Calculated properties

We ran PET-OMAD-S (machine-learned potential) on CuAu-ordered GaAs0.5P0.5 and found that its mean atomic volume is 21 Å³ per atom. When rhombohedral AlInB2O6 (R-3) is calculated with MACE-MPA-0 (machine-learned potential), the G_VRH is 98.88 GPa, the aggregate Young's modulus Y (VRH) is 251.2 GPa, the Γ-point frequency of the computational cell's topmost phonon branch is 1196 cm^-1, the mixing energy relative to InBO3 and AlBO3 in the R-3c structure is -7.723 meV/atom, the νH is 0.270 and the polycrystalline longitudinal elastic wave velocity vl is 8.287 km/s. We ran GGA-PBEsol on Nowotny–Juza LiZnP and found that its mean atomic volume is 15 Å³ per atom. Experimentally, it has a volume of 16.08 Å³/atom (diffraction). We ran LDA on the (001) surface of Ta2V (Fmmm) (6.6 Å film) and found that its density of states within about 0.2 eV of the Fermi energy is 1.288 states/eV per atom. We ran GGA-PBEsol on a neutral Si monovacancy (V_Si) in monoclinic LaScSi2O7 (C2) (simulation box of 33 atoms) and found that its total spin magnetic moment of the cell is 2 μB and its highest spin moment of any atom is 0.807 μB. When a (110)-oriented surface of monoclinic CoNbO4 (C2/m) (10.8 Å thick film) is calculated with GGA-PBEsol, the VBM depth below vacuum is 5.7 eV. When a neutral Se monovacancy (V_Se) (site 2 of 4) in trigonal WMoS2Se2 (P3m1) (simulation box of 36 atoms) is calculated with PBE+D3(BJ), the calculated largest energy gap near the Fermi level is 0.339 eV and the calculated energy gap between occupied and unoccupied states is 0.339 eV. In the lab, WMoS2Se2 (alloy, P63/mmc) shows an optical gap of 1.74 eV (nanostructure, UV-Vis absorbance). We ran GGA-PBE on Al substituting for Co (site 3 of 3) in Fe9Co7 (Pm-3m) (1 in 14) and found that its density of states within about 0.4 eV of the Fermi energy is 0.650 states/eV per atom, its spin polarization near the Fermi level is -44.65 %, its total spin magnetic moment of the cell is 70.71 μB and its highest spin moment of any atom is 2.772 μB.